{"compound": "NiAs-type IrSn", "space_group": "P63/mmc", "method": "HISS", "volume [Å³/atom]": 19.0, "measured": "volume 19.05 Å³/atom (diffraction)"}
{"compound": "Zn₄AgInLa₆", "space_group": "I4/mmm", "system": "-1.2% strain applied along the [001] axis", "method": "HSE12", "volume [Å³/atom]": 27.9}
{"compound": "MoW₂Nb", "space_group": "Fm-3m", "method": "DFT (PBEsol)", "volume [Å³/atom]": 16.0}
{"compound": "SnPdLa₂", "space_group": "P4/mmm", "method": "GAM", "volume [Å³/atom]": 28.2}
{"compound": "Tl₂CaCl₄", "space_group": "C2/m", "method": "DFT (PBEsol)", "volume [Å³/atom]": 29.1}
{"compound": "Au₄Pd₄Ge", "space_group": "I4/mmm", "method": "rev-vdW-DF2", "volume [Å³/atom]": 16.3}
{"compound": "delta′-NbN", "space_group": "P63/mmc", "method": "DFT-LDA", "volume [Å³/atom]": 10.1, "measured": "volume 10.55 Å³/atom (diffraction)"}
{"compound": "Zr₄CSb₂P", "space_group": "P-3m1", "method": "DFT-LDA", "volume [Å³/atom]": 18.8}
{"compound": "BiYO₃", "space_group": "R3c", "method": "MACE-MPA-0 (machine-learned potential)", "volume [Å³/atom]": 16.3}
{"compound": "ordered In₀.₅Ga₀.₅S₀.₅Se₀.₅", "space_group": "R3m", "method": "r2SCAN+D4", "volume [Å³/atom]": 25.5}
{"compound": "Sn₄AuIr", "space_group": "P4/mmm", "method": "r2SCAN+SOC", "volume [Å³/atom]": 23.1}
{"compound": "Al₄InNAs₄", "space_group": "R3m", "method": "MS2", "volume [Å³/atom]": 21.2}
{"compound": "Lu₂AsBi", "space_group": "R-3m", "method": "r2SCAN meta-GGA", "volume [Å³/atom]": 26.1}
{"compound": "AgIn3", "space_group": "P4/mmm", "method": "HSE06 hybrid DFT", "volume [Å³/atom]": 23.6}
{"compound": "Ba₂TeBr₂", "space_group": "R-3m", "method": "PBEsol+D3(BJ)", "volume [Å³/atom]": 38.8}
{"compound": "ordered Sc₂Se₁.₅S₀.₅Te", "space_group": "C2", "system": "under biaxial strain of +2% in the (010) plane", "method": "PET-MAD-S 1.6+D3(BJ) (machine-learned potential)", "volume [Å³/atom]": 26.6}